Simulation summary

Mn2SbPSe6 (R3), biaxially strained by +2.4% in the (0001) plane, cell otherwise fixed; rVV10; density of states within about 0.2 eV of the Fermi energy 0.360 states/eV per atom; spin polarization near the Fermi level 97.44 %; largest on-site spin moment 3.829 μ_B; strain-induced change in total energy 9.049 meV atom⁻¹; average of the two in-plane principal stresses (tension taken as positive) 2.359 GPa
olivine LiMnPO4, [001] axis strained uniaxially by -3%; PET-OMat-S (machine-learned potential) (remark: not the ground state); strain-induced change in total energy 4.283 meV atom⁻¹; uniaxial stress (tension positive) -4.147 GPa
IrCo2PdSi8 (P4/mmm); r²SCAN; density of states within about 0.4 eV of the Fermi energy 0.268 states/eV per atom
Au3Ag2In2Sn3 (Pm); optB88-vdW (remark: doubtful: it includes the strain energy of another functional's geometry); formation energy from the elements 0.0 eV per atom
CoTiF6 (Fm-3m), -3% (001) biaxial strain; AM05 (remark: not the ground state); density of states within about 0.2 eV of the Fermi energy 0.773 states/eV per atom; spin polarization near the Fermi level -100 %; largest on-site spin moment 2.704 μ_B
ordered Hf0.75Zr0.25Se0.75S0.25Te (Cm), [010] axis strained uniaxially by +0.8%; PBE+D3(BJ); a-axis length 26.33 angstrom; lattice constant b 3.808 angstrom; lattice constant c 6.541 angstrom; D_calc 7.343 g/cc; mean nearest-neighbor separation 2.702 angstrom; shortest bond length from S to its first coordination sphere 2.515 angstrom
GeSi5 (P3m1); GGA-PBE; atomic volume 21 Å³/atom
TiSiC2 (P3m1), +2% biaxial strain in the (0001) plane; GGA-PBEsol; average electron effective mass 0.84 mₑ
CdCl2-type NiCl2; HSE; computed E_gap 4.0 eV; vs observed: band gap 4.7 eV (single crystal, 100 K, photoconductivity)
Ag6BSi2 (P-62m); SevenNet-0 (machine-learned potential); atomic volume 17 Å³/atom
Pb2Bi (P6/mmm); GGA-PBEsol; lowest zone-centre optic mode frequency (negative when imaginary) -30.43 cm⁻¹
Ti3V2Si3 (P63/mcm); DFT-LDA; density of states within about 0.4 eV of the Fermi energy 0.692 states/eV per atom
KLiH2Te2 (Pm), -0.8% uniaxial strain along [001]; GGA-PBE; a-axis length 4.808 angstrom; lattice constant b 5.232 angstrom; lattice constant c 7.114 angstrom; D_calc 2.915 g/cc; mean nearest-neighbor separation 2.026 angstrom; shortest bond length from Li to its first coordination sphere 2.341 angstrom
RbAu4Ga6 (P-6m2); GGA-PBEsol; formation energy from the elements -0.3 eV per atom
Zr2TiGeO8 (Cm), pressure: 10 GPa; GGA-PBEsol; average electron effective mass 2.64 mₑ
Pt2CoIrSi4 (Pm); GGA-PBE; D_calc 10.99 g/cc; mean nearest-neighbor separation 2.378 angstrom; a-axis length 5.390 angstrom; lattice constant b 3.505 angstrom; lattice constant c 6.025 angstrom; lattice parameter β (conventional cell) 90.20 degrees